Computed values

Crystal & Symmetry & System & Theory & Result & experiment \\
\hline
hexagonal Au$_2$In & P6$_3$/mmc, No. 194 & - & GGA-PBEsol & enthalpy of formation -0.12 eV/atom & - \\
tetragonal Ba$_2$SnTiO$_6$ & P4/mmm, No. 123 & ε$_{biax}$ = +3% in the (001) plane & GGA-PBE & computed energy gap 1.70 eV & - \\
hexagonal Ge$_3$C & P6$_3$mc, No. 186 & - & PET-OMat-S (machine-learned potential) & C44 46.35 GPa; ν (Hill average) 0.266; Vickers hardness (empirical model) 6.797 GPa; polycrystalline P-wave velocity 5.105 km s⁻¹; polycrystalline transverse sound velocity 2.882 km s⁻¹; Debye temperature Θ$_D$ from the average sound velocity 366.8 K & - \\
orthorhombic W$_2$PtNi & Pmmm, No. 47 & - & PET-OMat-S (machine-learned potential) & G$_{Hill}$ 86.91 GPa; VRH-averaged elastic modulus E 234.3 GPa; ν (Hill average) 0.348; polycrystalline P-wave velocity 4.591 km s⁻¹; polycrystalline transverse sound velocity 2.217 km s⁻¹; Debye temperature Θ$_D$ from the average sound velocity 303.6 K & - \\
tetragonal Cs$_2$Cu$_2$TiSe$_4$ & P4$_2$/mcm, No. 132 & under 1.5 GPa & GGA-PBEsol & lattice parameter a 5.714 angstrom; c 13.98 angstrom; mass density 5.507 g/cc; mean nearest-neighbour (NN) spacing 2.660 angstrom; minimum first-shell coordination distance d$_{min}$ of Cs 3.564 angstrom; distance from Cs to its farthest first-shell neighbor 4.166 angstrom & Cs2Cu2TiSe4 (P42/mcm) at ambient pressure: a = 5.852, c = 14.234 Å (153 K, diffraction) \\
trigonal Cd$_2$Zn$_6$S$_7$Se & P3m1, No. 156 & ε$_{biax}$ = -1.6% in the (0001) plane & Stillinger-Weber (force field) & ΔE vs. the undeformed cell 4.590 meV per atom; ⟨σ$_∥$⟩ (tension positive) -2.107 GPa & - \\
tetragonal NiCuAl & I4mm, No. 107 & ε$_{biax}$ = +2% in the (100) plane & RPBE & computed energy gap 0.00 eV & - \\
rhombohedral MgCdZn$_3$O$_5$ & R3m, No. 160 & - & SevenNet-l3i5+D3(BJ) (machine-learned potential) & C44 23.25 GPa & - \\